Computed values

CrB-type NiB by HSE06 (remark: without LO-TO splitting) → ω_max(Γ) 797 cm^-1
chalcopyrite Ga0.5Al0.5N by LDA → computed lowest direct bandgap 2.915 eV
CaZnOSe (space group P6_3mc, No. 186), fixed CaZnOS cell by HSE06 (remark: without LO-TO splitting) → ω_max(Γ) 645 cm^-1
AuTlI2Br2 (space group C2/c, No. 15) by r2SCAN (remark: doubtful: it includes the strain energy of another functional's geometry) → formation energy referenced to the C2/m phases of AuTlBr4 and AuTlI4 -1.889 meV per atom
ordered BeCdSe0.5Te1.5 (space group Fmm2, No. 42) by r2SCAN → calculated density 5.428 g/cm³, average nearest-neighbor distance 2.467 Å, lattice parameter along the a axis 8.313 Å, b 8.388 Å, unit cell dimension c 12.36 Å, Be-site bond length averaged over the 4 nearest neighbours 2.454 Å
ordered Na0.5Li0.5HS (space group C2, No. 5) by LDA → harmonic average of the effective mass of holes over crystal directions 1.276 m₀
NaLiZrF6 (space group P312, No. 149) by PET-MAD-S 1.6 (machine-learned potential) → G_VRH 19.17 GPa, Hill-averaged Young's modulus 48.73 GPa, second-order elastic constant C11 71.31 GPa, second-order elastic constant C12 30.43 GPa, second-order elastic constant C13 22.26 GPa, second-order elastic constant C33 41.56 GPa
CdAlPS (space group R3m, No. 160) by LDA → harmonic average of the effective mass of holes over crystal directions 0.330 m₀, G_VRH 32.36 GPa, Hill-averaged Young's modulus 85.44 GPa, second-order elastic constant C11 126.3 GPa, second-order elastic constant C12 54.65 GPa
RuCu (space group P4/mmm, No. 123) by LDA → mean atomic volume 12.3 Å³/atom
Cd2YSbO6 (space group R3, No. 146) by r2SCAN → harmonic average of the effective mass of holes over crystal directions 2.934 m₀
TeSe2 (space group C2/m, No. 12) by optB88-vdW → computed lowest direct bandgap 0.443 eV
ordered BeSe0.5Te0.5 (space group I-42d, No. 122), (100) biaxial strain, ε = +1.5% by OFR2 → mean atomic volume 20.0 Å³/atom
In2Ge2Te7 (space group Fd-3m, No. 227) by PBEsol (remark: without LO-TO splitting) → ω_max(Γ) 159 cm^-1
L10 TaIr, uniaxial strain ∥ [100]: +1.5% by mBEEF → mean atomic volume 15.4 Å³/atom; vs measured: unstrained TaIr (Pmma): volume = 15.47 Å³/atom (diffraction)
ordered MoS1.75Te0.25 (space group R3m, No. 160) by r2SCAN → lowest q = 0 optical phonon frequency ν_opt (minus sign if imaginary) 45.07 cm^-1
ScNbW4 (space group F-43m) by HSE06 → computed Eg 0.00 eV
GeCrTe3 (space group R-3) by LDA → largest local magnetic moment (spin contribution) 3.510 μ_B; vs measured: ordered moment = 3 μB (layered van der Waals crystal, ferromagnetic, single crystal, for Cr, 10 K, magnetization)
La2IrTe (space group R-3m, No. 166) by PBEsol → heat of formation -1.09 eV/atom
LiSrZnF6 (space group P312, No. 149), (0001) biaxial strain, ε = -0.75% by rSCAN → electronic density of states near the Fermi level (within about 0.2 eV) 1.031 states/eV per atom
LiYPtPb (space group F-43m, No. 216), fixed LiYPtSn cell by vdW-DF-cx → computed lowest direct bandgap 0.762 eV
Rb2Na2TiSe4 (space group C222, No. 21) by PBEsol → mean atomic volume 33.7 Å³/atom
Ca4BiTeSBr (space group I-4m2, No. 119) by r2SCAN → mean clamped-ion dielectric constant 6.111, orientationally averaged refractive index in the long-wavelength limit 2.472
Na2CuBi (space group Cmcm, No. 63) by HSE06 → mean atomic volume 26.1 Å³/atom
SrAl2PtPb (space group Fmm2) by r2SCAN → lattice parameter along the a axis 6.239 Å, b 6.251 Å, unit cell dimension c 11.76 Å, calculated density 7.877 g/cm³, average nearest-neighbor distance 2.728 Å, mean nearest-neighbour (NN) distance of strontium for a coordination number of 16 3.557 Å
LaMoN3 (space group Ama2, No. 40) by PET-OMat-S (machine-learned potential) → mean atomic volume 16.5 Å³/atom
AgAlO2 (space group P63/mmc), +1% uniaxial strain along [0001] by PBEsol (remark: without LO-TO splitting) → ω_max(Γ) 774 cm^-1; vs measured: unstrained AgAlO2 (3-layer polytype, R-3m): highest zone-centre phonon = 711 cm⁻¹ (powder, Raman)
Pb3CGe2 (space group I-4m2, No. 119) by PBEsol → mean atomic volume 26.9 Å³/atom
ordered Hg0.25Mg0.75S0.25Te0.75 (space group P3m1, No. 156) by PBEsol → mean atomic volume 30.7 Å³/atom
ordered Ge0.125Si0.875 (space group P3m1, No. 156), (10-10) biaxial strain, ε = -0.5% by PBEsol → strain energy 0.672 meV per atom, average in-plane normal stress (+ tensile, − compressive) -1.058 GPa
ordered In0.6Ga0.4P0.4As0.6 (space group C2, No. 5) by r2SCAN → calculated density 5.126 g/cm³, average nearest-neighbor distance 2.452 Å, lattice parameter along the a axis 13.05 Å, b 5.854 Å, unit cell dimension c 9.208 Å, interaxial angle β in the conventional cell 134.8 °
ZrRhPdAu (space group Pmmm), +0.8% uniaxial strain along [010] by HSE06 → lowest q = 0 optical phonon frequency ν_opt (minus sign if imaginary) 110.7 cm^-1
NiAgIn2 (space group P-3m1, No. 164) by HSE06 → electronic density of states near the Fermi level (within about 0.4 eV) 0.384 states/eV per atom, highest Gamma-point phonon wavenumber of the calculated cell 219.2 cm^-1